Calculated properties

crystal, symmetry, system, functional, remark, result, measured
TiBrCl, Imma, -, LDA+U, doubtful: it includes the strain energy of another functional's geometry, energy difference ΔE with respect to the P4/nmm ordered configuration -2.382 meV atom⁻¹, -
TaZrPb₂O₆, "P4/mmm, tetragonal", -, SevenNet-0 (machine-learned potential), -, E_form -2.26 eV per atom, -
SnBi, "Fm3̄m, cubic", +2% axial strain in the [110] direction, PET-OMAD-S (machine-learned potential), -, ΔE vs. the undeformed cell 1.366 meV atom⁻¹; uniaxial normal stress (compression negative) 0.701 GPa, -
Pb₄Pt, "Ccce, orthorhombic", -, LDA, -, D(E) averaged from about 0.2 eV below to about 0.2 eV above EF 0.390 states/eV per atom, -
ZnHgSeTe, "R3m, rhombohedral", -, LDA, -, minimum optical phonon frequency ω_min at the Γ point (imaginary modes negative) 30.82 cm⁻¹, -
ordered Ge₀.₅Si₀.₅O₂, "C2, monoclinic", "biaxially strained by +1.6% in the (001) plane, cell otherwise fixed", LDA, -, nearest-neighbor distance averaged over all atoms 1.641 Å; minimum first-shell distance around Si 1.604 Å; largest Si–ligand distance in the first coordination shell 1.627 Å, -
PtTe2, P-3m1, -, vdW-DF-cx, -, D(E) averaged from about 0.2 eV below to about 0.2 eV above EF 0.434 states/eV per atom; average electron speed at the Fermi level 5.898 10⁵ m/s; G_VRH 32.59 GPa; modulus of elasticity (Hill average) 83.93 GPa; stiffness matrix element C11 153.6 GPa; stiffness matrix element C12 60.44 GPa, -
WMoTe4, Pm, -, r²SCAN+rVV10, doubtful: it includes the strain energy of another functional's geometry, E_form -0.18 eV per atom, -
AuAg₃I₄, "P3m1, trigonal", -, PET-OMAD-S+D3(BJ) (machine-learned potential), -, bulk modulus 30 GPa, -
SnGeSSe, "Pmc2₁, orthorhombic", +1% axial strain in the [001] direction, rev-vdW-DF2, -, unit-cell parameter a 3.954 Å; b 4.314 Å; c-axis length 11.30 Å; density 5.207 g/cm³; nearest-neighbor distance averaged over all atoms 2.533 Å; minimum first-shell distance around Sn 2.696 Å, -
PtCo, "Pm3̄m, cubic", -, vdW-DF-C09, -, D(E) averaged from about 0.2 eV below to about 0.2 eV above EF 1.768 states/eV per atom; spin polarization around the Fermi energy -80.81 %; largest single-site spin moment (m_max) 1.882 μB; energy per atom referenced to the P4/mmm structure 183.8 meV atom⁻¹, "PtCo (P4/mmm): ordered moment = 1.7 μB (for Co, on a powder)"
YAlInN3, P3m1, -, GGA-PBEsol, -, static dielectric constant κ 40.1, -
ordered AlSb₀.₇₅P₀.₂₅, "P4̄3m, cubic", -, GGA-PBEsol, -, cell volume per atom 26.9 A^3/atom, -
Ta4WN4Cl4, P3m1, -, vdW-DF-cx, -, calculated electronic band gap 0.00 eV, -
Al2SeS, P-6m2, -3.6% biaxial strain in the (0001) plane, PBE+D3(BJ), -, minimum optical phonon frequency ω_min at the Γ point (imaginary modes negative) 25.78 cm⁻¹; mean high-frequency relative permittivity 6.802, -
PdCs₂C₂, "P3̄m1, trigonal", -, HSE06@PBE, -, calculated smallest direct gap 2.794 eV, -
Ge₂Si, "I4/mmm, tetragonal", -, LDA, -, cell volume per atom 16.9 A^3/atom, -
TlNa, "Cmmm, orthorhombic", -, rSCAN, doubtful: it includes the strain energy of another functional's geometry, energy difference ΔE with respect to the Fd3̄m ordered configuration 33.23 meV atom⁻¹, -
TeO2, P43212, -, GGA-PBE, -, unit-cell parameter a 4.976 Å; c-axis length 7.628 Å; density 5.612 g/cm³; nearest-neighbor distance averaged over all atoms 1.912 Å; minimum first-shell distance around O 1.912 Å; largest O–ligand distance in the first coordination shell 1.912 Å, "a = 4.805, c = 7.609 Å (tetragonal, distorted rutile), density = 5.9 g/cm³ (paratellurite, single crystal, 293 K)"
TlNbO4, Cmmm, -, GGA-PBEsol, -, directionally averaged hole effective mass (harmonic mean) 2.139 m_0; G_VRH 53.07 GPa; modulus of elasticity (Hill average) 142.9 GPa, -
AuBr, -, atomically thin sheet, HSE, -, ionization potential (IP) 6.59 eV, -
wurtzite GaN, "P6₃mc, hexagonal", lattice fixed to that of AlN, AM05, -, calculated smallest direct gap 2.547 eV, unstrained GaN (P63mc): band gap = 3.44 eV (direct)
TaNb2P3, Fdd2, "+1.5% biaxial strain in the (001) plane, other dimensions held", PET-OMAD-S (machine-learned potential), -, ΔE vs. the undeformed cell 9.757 meV atom⁻¹; mean in-plane stress σ∥ (positive = tensile) 6.509 GPa, -
defect chalcopyrite Ga₂ZnS₄, -, -, PBE+D3(BJ), -, E_form -0.83 eV per atom, -